SnCu<sub>3</sub>Ag<sub>3</sub>Sb (space group Pmm2, no. 25), at 16 GPa by PBEsol => calculated VBM–CBM gap 0.00 eV
MnP-type platinum monogermanide by PBE => mean atomic volume 16.9 Å³/atom; vs lab value: volume = 16.08 Å³/atom (diffraction)
Cu<sub>6</sub>Pt (space group R-3m, no. 166), at 10 GPa by revTPSS => density of states within about 0.2 eV of the Fermi energy 0.316 states/eV per atom
MnVP (space group P4/nmm, no. 129) by AM05 (remark: doubtful: it includes the strain energy of another functional's geometry) => formation enthalpy -0.77 eV/atom
Ni<sub>2</sub>Pt<sub>3</sub>CoFe<sub>2</sub> (space group Pmm2, no. 25) by MACE-MPA-0 (machine-learned potential) => bulk elastic modulus 221 GPa
silicon dioxide (SiO<sub>2</sub>) (space group P6<sub>2</sub>22, no. 180), at 4 GPa by rSCAN => mean atomic volume 13.3 Å³/atom; vs lab value: SiO2 (P6222) at ambient pressure: volume = 13.23 Å³/atom (diffraction)
Li<sub>2</sub>H<sub>2</sub>OS (space group Pm, no. 6) by PBE => mean atomic volume 11.5 Å³/atom
AlGaInAs<sub>3</sub> (space group P3m1, no. 156) by PBEsol => single-crystal elastic constant C44 29.94 GPa, Poisson's ratio (Hill) 0.274, calculated Vickers hardness (empirical relation) 5.178 GPa, polycrystalline longitudinal sound velocity 4.732 km/s, v<sub>t</sub> (polycrystal) 2.641 km/s, Debye temperature (elastic) 301.2 K
Cd<sub>2</sub>SeTe (space group P-6m2, no. 187) by PBE => mean atomic volume 26.6 Å³/atom
InScSi<sub>2</sub>O<sub>7</sub> (space group C2, no. 5) by optB88-vdW => direction-averaged hole mass m<sub>h</sub> (harmonic mean) 2.268 m_e
monoclinic AlGaO<sub>3</sub> by r²SCAN => calculated min. direct gap 4.328 eV; vs lab value: AlGaO3 (alloy, R-3c): band gap = 6.45 eV (film, XPS energy-loss onset)
Sc2InGaS6 (space group Cm), +2% biaxial strain in the (001) plane, other dimensions held by LDA => m<sub>e</sub>* 0.83 m_e
AsTe (space group Fm-3m) by PBE => mean atomic volume 26.2 Å³/atom
GeSi<sub>2</sub>N<sub>4</sub> (space group P2<sub>1</sub>/m, no. 11), -0.8% uniaxial strain along [010] by GFN1-xTB (tight binding) => mean atomic volume 11.8 Å³/atom
Ru<sub>2</sub>SrBaO<sub>6</sub> (space group Amm2, no. 38), +2.4% uniaxial strain along [100] by PBEsol => density of states within about 0.2 eV of the Fermi energy 0.666 states/eV per atom, strain energy 5.364 meV per atom, stress along the uniaxial loading direction (positive for tension) 5.892 GPa
VBrCl (space group Cm, no. 8), at 2 GPa by PBE+D3(BJ) => unit-cell edge length a 5.931 Å, b-axis length 3.634 Å, c 5.792 Å, crystallographic density D<sub>x</sub> 4.426 g/cc, average nearest-neighbor distance ⟨d<sub>NN</sub>⟩ 2.488 Å, d<sub>min</sub>(Cl–first shell) 2.453 Å
AlGa<sub>3</sub>As<sub>3</sub>Sb (space group Pmm2, no. 25) by PET-OMAD-S (machine-learned potential) => formation enthalpy -0.26 eV/atom
Sc<sub>2</sub>LaS<sub>4</sub>I (space group P4/mmm, no. 123) by PET-MAD-S 1.6 (machine-learned potential) => bulk elastic modulus 50 GPa
Y2ScInN4 (space group P2/m) by PBEsol => mean atomic volume 13.1 Å³/atom
AlGaNP (space group P3m1, no. 156) by PET-OMAD-S (machine-learned potential) => formation enthalpy -0.42 eV/atom
In<sub>6</sub>ZrBa (space group P4/mmm, no. 123), +1% uniaxial strain along [001] by PBEsol => mean transverse normal strain -0.292 %
VTaSe<sub>5</sub> (space group Pm, no. 6) by PET-OMAD-S+D3(BJ) (machine-learned potential) => mean atomic volume 25.0 Å³/atom
RuTiCa<sub>2</sub>O<sub>6</sub> (space group Pmm2, no. 25) by PBE => density of states within about 0.2 eV of the Fermi energy 0.327 states/eV per atom
rutile CrO2 (space group P42/mnm), +1.5% uniaxial strain along [001] by PBEsol => mean atomic volume 9.4 Å³/atom; vs lab value: unstrained CrO2 (P42/mnm): volume = 9.50 Å³/atom (diffraction)